## ScGa [Pnma]
DFT (r2SCAN) results
volume: 19.8 A^3/atom
experimental value: ScGa (Cmcm): volume 19.98 Å³/atom (diffraction)

## Y3Al3In2N8 [P2/m]
hybrid DFT (HSE06) results
volume: 12.1 A^3/atom

## La<sub>4</sub>Fe<sub>4</sub>AlGa [C2]
HSEsol results
remark: doubtful
volume: 22.6 A^3/atom

## C<sub>4</sub>N<sub>5</sub>Te<sub>3</sub> [P-1], at 4.5 GPa
HSE06+D3(BJ) results
volume: 13.5 A^3/atom

## CaGeTe<sub>2</sub> [R-3m]
DFT (r2SCAN) results
volume: 30.0 A^3/atom

## Sb2Se2Te [R-3m], -1% uniaxial strain along [11-20]
DFT (LDA) results
volume: 27.0 A^3/atom
experimental value: unstrained Sb2Se2Te (R3m): volume 28.79 Å³/atom (diffraction)

## MnCo2Ni [I-4m2]
SevenNet-l3i5 (machine-learned potential) results
volume: 11.0 A^3/atom

## D019 Ti<sub>3</sub>Sn, -2% biaxial strain in the (0001) plane
PET-OMAD-S (machine-learned potential) results
volume: 16.8 A^3/atom

## Ti<sub>6</sub>RhPd [Pm-3]
MACE-MPA-0 (machine-learned potential) results
volume: 15.8 A^3/atom

## TaNbN<sub>2</sub> [Pmma]
HSEsol+SOC results
volume: 10.3 A^3/atom

## Zn6STe5 [P3m1], +3% biaxial strain in the (10-10) plane
hybrid DFT (HSE06) results
volume: 28.5 A^3/atom

## Mg2Pd6B [Fm-3m], +3% uniaxial strain along [110]
SevenNet-l3i5 (machine-learned potential) results
volume: 15.1 A^3/atom